DFT results

| formula | symmetry | case | functional | remark | result | expt. |
|---|---|---|---|---|---|---|
| SiO2 | Pnma | at 8 GPa | HSE06@PBE | - | computed band gap Eg 7.96 eV | SiO2 (α-quartz, P3121) at ambient pressure: band gap 8.9 eV |
| NiVAs2 | Pmn2_1 | - | PBEsol | - | calculated density 7.517 g cm⁻³; mean nearest-neighbor separation 2.393 angstrom; cell length a 3.367 angstrom; b-axis length 5.538 angstrom; c-axis length 6.147 angstrom; average Ni-site bond length (10 nearest neighbors) 2.633 angstrom | - |
| Pb3C2Ge | P3m1 | P = 2 GPa | LDA | - | volume per atom 20.8 Å³/atom | - |
| LaCl3 | P6_3/m | constrained to the LaBr3 lattice | r2SCAN | - | computed minimum vertical band gap 3.954 eV | LaCl3 (hexagonal, P63/m): band gap 7.0 eV (single crystal, Ce-doped) |
| B2 AgMg | Pm-3m | - | PET-MAD-S 1.6 (machine-learned potential) | - | volume per atom 18.0 Å³/atom | volume 18.16 Å³/atom (diffraction) |
| In2Ga2PSb3 | Amm2 | +2.4% biaxial strain in the (001) plane, other dimensions held | PBE | - | computed band gap Eg 0.00 eV | - |
| ZrCo6Ge3Si3 | P-6m2 | at 3 GPa | r2SCAN | - | volume per atom 12.2 Å³/atom | - |
| brannerite-type ZnV2O6 | - | -3.6% [010] uniaxial strain | PBEsol | doubtful | electron effective mass m* 1.51 m_e | - |